DFT (PBE) run on rocksalt tantalum monocarbide (Fm3̄m) finished: volume per atom = 11.1 Å^3/atom [measured: volume 11.04 Å³/atom (diffraction)]
DFT-LDA run on Ge5Si3 (R3m), +3% biaxial strain in the (0001) plane finished: volume per atom = 22.3 Å^3/atom
r2SCAN meta-GGA run on MgLa₃ (Pm3̄m) finished: volume per atom = 33.8 Å^3/atom
rigid-ion Morse (force field) run on ordered MnZr₀.₅Ti₀.₅O₃ (R3) (remark: not the ground state) finished: volume per atom = 11.7 Å^3/atom
r2SCAN meta-GGA run on ordered In₁.₅Al₀.₅BAs₃ (Cm), P = 2.5 GPa finished: volume per atom = 21.4 Å^3/atom
MACE-MPA-0 (machine-learned potential) run on CsCl-type NiMn, -3% axial strain in the [111] direction finished: volume per atom = 12.4 Å^3/atom [measured: unstrained NiMn (Pm-3m): volume 13.23 Å³/atom (diffraction)]
PET-MAD-S 1.6 (machine-learned potential) run on AgCu₄As₃S₄ (Pm), biaxially strained by -1.5% in the (001) plane finished: volume per atom = 19.1 Å^3/atom
SevenNet-l3i5 (machine-learned potential) run on RuCoTiSi₆ (Imm2) finished: volume per atom = 14.6 Å^3/atom
MACE-MPA-0 (machine-learned potential) run on Mo₂C (dimolybdenum carbide) (Pbcn), biaxially strained by +3% in the (001) plane finished: volume per atom = 12.8 Å^3/atom
MACE-MPA-0 (machine-learned potential) run on Au₃In₂ (P3̄m1), biaxially strained by +2% in the (0001) plane finished: volume per atom = 22.5 Å^3/atom
PET-OMat-S (machine-learned potential) run on MnFePtNi₅ (Immm) finished: volume per atom = 11.9 Å^3/atom
DFT (PBE) run on NaCl-type mercuric telluride finished: volume per atom = 27.9 Å^3/atom [measured: HgTe (F-43m): volume 33.50 Å³/atom (diffraction)]
DFT-LDA run on wurtzite Si₀.₅Ge₀.₅, P = 2 GPa finished: volume per atom = 20.4 Å^3/atom
PET-OMat-S (machine-learned potential) run on Ga7AlP8 (P-4m2) finished: volume per atom = 20.9 Å^3/atom
MACE-MPA-0 (machine-learned potential) run on CdSn₄S₅ (I4/mmm), biaxially strained by +1.5% in the (001) plane finished: volume per atom = 26.4 Å^3/atom
PBE+D3 run on In₂AlSb₃ (Imm2) finished: volume per atom = 33.7 Å^3/atom